LiMnPO₄·6H₂O [R3], compare: mixture
functional: PBEsol against the same mixture
PBEsol energy relative to the mixture of competing phases: 34 meV atom⁻¹

Cs₃Cr₃Bi₇As₂ [Cm]
functional: r2SCAN meta-GGA
net magnetic moment μ: 0.20 μ_B/atom

Ca₃Cu₂O₄Cl₂ [I4/mmm]
functional: r2SCAN+rVV10
maximum on-site magnetic moment: 0.48 μ_B
saturation magnetization: 0.00 T
energy advantage of parallel spin alignment over the best alternative arrangement: -61 meV per magnetic atom

Hf₂TaWTe₂ [P4mm]
functional: GGA-PBE
heat of formation: -0.38 eV/atom

Mn₇O₈(AsO₄) [F4̄3m]
functional: r2SCAN+U
density: 4.90 g/cm3
E_compound − E_competing phases: 53 meV atom⁻¹
DOS at EF: 0.23 per eV per atom

CsNa₂BP₂ [Cm]
functional: r2SCAN+rVV10
heat of formation: -0.47 eV/atom

EuRhPd [Imma]
functional: r2SCAN meta-GGA
net magnetic moment μ: 2.17 μ_B/atom

BaZn₅ [Cmcm]
functional: r2SCAN meta-GGA
net magnetic moment μ: 0.00 μ_B/atom

LaIr₂Al₂ [P4/nmm]
functional: r2SCAN meta-GGA
density: 10.15 g/cm3
E_compound − E_competing phases: -18 meV atom⁻¹
E_coh per atom: 6.04 eV/atom
DOS at EF: 0.41 per eV per atom

LiMnOF [P3m1]
functional: r2SCAN+U
magnetization allowing for noncollinear spins: 0.00 T
net magnetization per magnetic atom after relaxation of the spin directions: 0.00 μ_B

Sc₃Zr₃C₂S₄ [P6̄m2]
functional: r2SCAN meta-GGA
G-modulus: 104 GPa
E: 250 GPa

GdYF₆ [Pmc2₁]
functional: r2SCAN meta-GGA
volume per atom: 12.3 A^3/atom

BaAgSn [P6₃/mmc]
functional: r2SCAN meta-GGA
volume per atom: 30.8 A^3/atom

LaNiO3 [Pnma]
functional: r2SCAN meta-GGA
volume per atom: 11.3 A^3/atom
measured: LaNiO3 (R-3c): volume 11.25 Å³/atom (diffraction)

Mn2Fe2PdZn [P4/nmm]
functional: r2SCAN meta-GGA
heat of formation: -0.17 eV/atom

Cr2VO5 [C2/c], transition: Néel
functional: PBE force theorem
paramagnetic Curie temperature θp (force theorem): -110 K